DFT results

Compound, Space group, Case, Theory, Remark, Result, observed
monoclinic Al14 Mg3 O24, Cm, -, r2SCAN, -, electronic part of the relative permittivity (εel) 2.93; ionic permittivity 5.40; index of refraction (n) 1.71; double refraction 0.010; optical reflectivity at photon energies below Eg 0.069; electronic polarisability 36.0 Å³ per formula unit, -
tetragonal Ga3 Os1, P4_2/mnm, -, r2SCAN, -, average Os vibrational frequency ωav 162 1/cm; average Ga vibrational frequency ωav 165 1/cm, -
trigonal Cu1 P2 Y1 Zn1, P3m1, -, r2SCAN, -, average Y vibrational frequency ωav 148 1/cm; average Cu vibrational frequency ωav 116 1/cm; average Zn vibrational frequency ωav 140 1/cm; average P vibrational frequency ωav 281 1/cm, -
rhombohedral Cu3 S3 Ta1 Te1, R3m, -, r2SCAN, -, formation energy -0.63 eV/atom, -
dzharkenite (iron diselenide), -, electron carriers, HSE06 with spin–orbit coupling, -, thermopower S with 1e+18 carriers/cm³ at 900 K -530 uV/K; thermopower S with 1e+19 carriers/cm³ at 900 K -334 uV/K; thermopower S with 1e+20 carriers/cm³ at 900 K -154 uV/K, -
orthorhombic Tm1 Zn2, Imma, -, r2SCAN, -, dω/dP of the highest-frequency phonon 4.2 cm-1/GPa; mode Grüneisen parameter γ(ω_max) 1.59; minimum phonon Gruneisen parameter with a low-frequency cutoff of 50 cm-1 0.7; elastic bulk modulus 79 GPa, -
pyrochlore Tm2Mn2O7, -, at T = 600 K, r2SCAN+U, -, third-order anharmonic force in classically sampled thermal configurations as a percent of the harmonic force 18; percent of heat-carrying phonon scattering due to four-phonon processes 18; wave-like tunneling share of κL in percent 30, -
cubic Ho2 Mg1 Se4, Fd-3m, -, r2SCAN+rVV10 and r2SCAN, -, dimensionless Fröhlich coupling strength for electrons 1.31; electron polaron binding energy 37 meV; polaron-renormalized electron effective mass 0.47 m₀; hole–LO-phonon Fröhlich coupling αh 1.95; polaron binding energy for holes 56 meV; polaron-renormalized hole effective mass 1.4 m₀, -
tetragonal Ag1 In1 Mg2 S4, I-42m, -, r2SCAN, -, rms thermal displacement of Ag atoms parallel to c at 298 K 0.173 Å; rms vibrational amplitude of silver in a direction perpendicular to c at 298 K 0.160 Å; rms thermal displacement of Mg atoms parallel to c at 298 K 0.122 Å; rms vibrational amplitude of magnesium in a direction perpendicular to c at 298 K 0.118 Å; rms thermal displacement of In atoms parallel to c at 298 K 0.108 Å; rms vibrational amplitude of indium in a direction perpendicular to c at 298 K 0.114 Å, -
antifluorite magnesium silicide, -, -, r2SCAN, without LO-TO splitting, maximum zone-center phonon frequency (no LO-TO splitting) 284 1/cm, "highest zone-centre phonon 266.9 cm⁻¹ (300 K, infrared-active TO mode)"
SnGeTe2, Pm, at 300 K, r2SCAN+rVV10, -, median mean free path of heat-carrying phonons 8.9 nm; median vg (heat carriers) 1.6 km s⁻¹; κ-weighted median phonon relaxation time 5.9 ps, -
triclinic C8H6O6Pb, P-1, -, r2SCAN+rVV10, -, "high-frequency edge of the phonon DOS 3388 1/cm; ωLO,max at Γ 3388 1/cm; ⟨ωph⟩ 961 1/cm; Debye temperature θD from the average phonon frequency 1844 K; largest gap in the phonon spectrum 1291 1/cm; energy of zero-point lattice vibrations 178.8 meV/atom", -